PdP4S5 in P42/mnm, no. 136
functional: r2SCAN+rVV10
volume: 25 A^3/atom

Sc2Cr2Se3S3 in R3
functional: r2SCAN+rVV10
volume: 20 A^3/atom

Os2Zr in I4/mmm, no. 139
functional: r²SCAN
volume: 17 A^3/atom
measured: Os2Zr (P63/mmc): volume 16.57 Å³/atom (diffraction)

TcRe2B in Cmcm, no. 63
functional: r²SCAN
volume: 12 A^3/atom